Ge4SF6 (R3), under an applied pressure of 3 GPa | HSE06+D3(BJ) | computed direct band gap: 4.040 eV
CsKSe (P42/mmc) | revM11 | computed direct band gap: 6.079 eV
Al4P3Sb (I-42m) | M06-SX | computed direct band gap: 1.804 eV
K3NbSeTe3 (R3m) | HSE06 | computed direct band gap: 1.725 eV
RbY2InS4 (P-6m2), +2% biaxial strain in the (11-20) plane | DD-RSH-CAM | computed direct band gap: 3.405 eV
In2AlGaSe4 (Cm) | HSE12s | computed direct band gap: 1.613 eV
ScRhTe (F-43m) | optB86b-vdW | computed direct band gap: 0.481 eV
α-quartz SiO2 | HSE06 | computed direct band gap: 8.082 eV [expt.: SiO2 (P42/mnm): optical gap 8.75 eV (single crystal, 290 K, optical absorption threshold)]
SnHg6S3Te4 (Cm) | HSE06 | computed direct band gap: 1.120 eV
cubic BAs (F-43m), +3.6% shear strain between [110] and [001] | M05-2X | computed direct band gap: 5.794 eV [expt.: unstrained BAs (zinc blende, F-43m): smallest direct gap 4.12 eV (300 K, spectroscopic ellipsometry)]
BeHg2Zn2Se5 (I-4m2) | N12-SX | computed direct band gap: 1.379 eV
CdPb2I6 (C2/m), on the lattice of MgPb2I6 | HSE06 | computed direct band gap: 3.190 eV
BeCd2Zn3Te6 (P3m1) | HSE06 | computed direct band gap: 1.803 eV
RbMgInCl6 (P312) | TASK | computed direct band gap: 5.525 eV
InAl2P3 (P3m1), under an applied pressure of 3 GPa | HSE03 | computed direct band gap: 2.747 eV
Bi2O2Se (I4/mmm), +3% biaxial strain in the (100) plane, other dimensions held | HSE06 | computed direct band gap: 1.710 eV | E_strain: 18.63 meV per atom | half-trace of the in-plane stress tensor (compression negative): 5.058 GPa